Crystal  Space group  System  Theory  Remark  Result  experiment
Sc2F3Br3  R3, no. 146  free-standing 2D crystal, number of layers: 1  r2SCAN+D3(BJ)+SOC  doubtful: it includes the strain energy of another functional's geometry  formation energy from the elements -3.06 eV atom⁻¹  -
MgZn3Si4N8  R-3m, no. 166  -  SevenNet-l3i5 (machine-learned potential)  -  G_VRH 79.30 GPa; E_Hill 214.8 GPa; elastic stiffness constant C11 507.2 GPa; elastic stiffness constant C12 197.6 GPa; elastic stiffness constant C13 102.1 GPa; elastic stiffness constant C33 426.5 GPa  -
SbBr3  C2/m, no. 12  free-standing 2D crystal, 4 monolayers  PBE+D3  -  EA 4.26 eV  -
Pb4SSeTe2  P-1, no. 2  neutral S-on-Se antisite, simulation box of 32 atoms  HSE06  -  computed largest energy gap near the Fermi level 1.212 eV; computed energy gap between occupied and unoccupied states 1.212 eV  -
CoWP(001)  Pnma, no. 62  d_slab = 6.7 Å  revPBE  doubtful: it includes the strain energy of another functional's geometry  surface energy 2.44 J/m²  -
InGaAlAs3(010)  Imm2, no. 44  d_slab = 6.2 Å  PBEsol  -  E_vac − E_VBM 5.05 eV  -
ordered AlP0.8As0.2(11-20)  R3m, no. 160  d_slab = 3.9 Å  LDA  doubtful: it includes the strain energy of another functional's geometry  surface energy 0.87 J/m²  -
HfSSe  C2/m  sheet, 3 layers  PBE  -  E_vac − E_VBM 5.85 eV  -
EuCo2Si2  I4/mmm  (101) surface, 10.9 Å film  PBE  -  work function φ 4.58 eV  -
LiTaO3  P4mm  -  PBE0@PBE  -  computed energy gap 4.74 eV  LiTaO3 (R3c): band gap 4.7 eV
TiMo3N2(010)  Imm2, no. 44  d_slab = 4.2 Å  PBEsol  -  surface energy 2.13 J/m²  -
TaNbCN  Pm  -  PBEsol  -  DOS within ~0.4 eV of EF 0.401 states/eV per atom  -
V2AlC MAX phase  P63/mmc  (11-20) surface, 7.2 Å film  PBEsol  -  DOS within ~0.2 eV of EF 0.740 states/eV per atom  -
ordered CdS0.5Se0.5  P3m1, no. 156  -  PBEsol  -  computed largest energy gap near the Fermi level 0.655 eV; computed energy gap between occupied and unoccupied states 0.655 eV  -
ordered Zr0.5Ti0.5O2(001)  P2/c, no. 13  d_slab = 7.6 Å  PBEsol  -  EA 3.71 eV  -
Te2GeO6  P21/c  (010) surface, 6.9 Å film  PBEsol  -  E_vac − E_VBM 6.66 eV  -
epsilon-TaN(10-10)  P-62m, no. 189  d_slab = 15.1 Å  PW91  -  DOS within ~0.2 eV of EF 0.356 states/eV per atom  -
bcc Cr(111)  -  d_slab = 6.5 Å  r2SCAN  -  work function φ 4.27 eV  Cr (Im-3m): work function 4.5 eV
thortveitite-type In2Ge2O7  C2/m  N substituting for O (site 2 of 3), 14.3% N  mBJ  -  M_tot per cell 1 μ_B; highest spin moment of any atom 0.615 μ_B  -
SiO2  P1, no. 1  Ge dopant on a Si site (site 2 of 4), substitution level 1/8  HSE06@PBE  -  computed largest energy gap near the Fermi level 6.813 eV; computed energy gap between occupied and unoccupied states 6.813 eV  undoped SiO2 (hexagonal, P3121): band gap 8.9 eV (direct)
ZnSnPAs  R3m  -  PET-OMAD-S (machine-learned potential)  without LO-TO splitting  highest optical phonon frequency at Γ 316 cm-1  -
alpha-SnS  Pnma, no. 62  -  PBEsol  -  computed Eg^dir 1.016 eV  smallest direct gap 1.28 eV (orthorhombic puckered-layer (Pmcn), 300 K, polarized reflection/transmission)
Li3MgAg4  Im-3m, no. 229  -  PBE  -  frequency of the highest optical mode at Γ in the computed cell 312.9 cm-1; excess enthalpy over a mechanical mixture of Pm-3m MgAg and Pm-3m LiAg 6.064 meV/atom  -
WIrO4(100)  Cmmm, no. 65  d_slab = 9.9 Å  r2SCAN  -  DOS within ~0.2 eV of EF 0.604 states/eV per atom  -